First-principles data

r²SCAN gives Be5CdTe6 in P31m (remark: without LO-TO splitting) a top optical phonon of 477 cm-1.

PBEsol predicts that tetragonal Bi₂O₂Se (bismuth oxyselenide) in I4/mmm (at 5 GPa) has a lattice constant a of 3.822 Å, a lattice constant c of 11.86 Å, a density of 10.14 g/cm³, a mean distance to the nearest neighbour of 2.472 Å, a shortest distance from O to its first shell of neighbours of 2.293 Å and a longest distance from O to its first shell of neighbours of 2.293 Å. Experiment gives Bi2O2Se (I4/mmm) at ambient pressure a = 3.886, c = 12.207 Å (high-resolution X-ray diffraction).

PBEsol predicts that hexagonal Zr₂AuC in P6₃/mmc has an energy of formation of -0.72 eV/atom.

TM predicts that hexagonal NaClF₂ in P6₃/mmc has an energy of formation of -1.68 eV/atom.

r²SCAN predicts that orthorhombic CdBe₃S₃Se in Pmm2 (-1.5% uniaxial strain along [100]) has a volume of 17.3 Å³/atom.

PBEsol gives rhombohedral PbCd₅S₆ in R3 a lattice constant a of 7.341 Å, a lattice constant c of 20.07 Å, a density of 5.114 g/cm³, a mean distance to the nearest neighbour of 2.533 Å and a mean distance from S to its 4 nearest neighbours of 2.576 Å.

PBEsol gives AlCoIrNi in Pmmm a Poisson's ratio (Hill average) of 0.319, a longitudinal speed of sound in a polycrystal of 5.355 km/s, a transverse speed of sound in a polycrystal of 2.759 km/s and an elastic Debye temperature of 401.9 K.

LDA gives tetragonal CuHg₂InSe₄ in I4̄ (remark: doubtful: it includes the strain energy of another functional's geometry) an energy of formation of -0.31 eV/atom.

WC gives hexagonal Zn₃Ru in P6₃/mmc an energy of formation of -0.15 eV/atom.

MACE-MPA-0 (machine-learned potential) predicts that tetragonal TiPtHg in P4/nmm (+3.6% shear strain between [100] and [001]) (remark: without LO-TO splitting) has a top optical phonon of 190 cm-1.

PET-OMAD-S (machine-learned potential) gives tetragonal Zr₂TiPt in P4/mmm (on the lattice of Zr2TiNi) a lowest optical phonon at the zone centre (negative if imaginary) of 118.0 cm⁻¹.

HSE06 predicts that tetragonal Sc₃Zn₂Cd in P4/mmm (on the lattice of Sc3Zn2In) has a density of states within about 0.2 eV of the Fermi level of 0.624 states/eV per atom.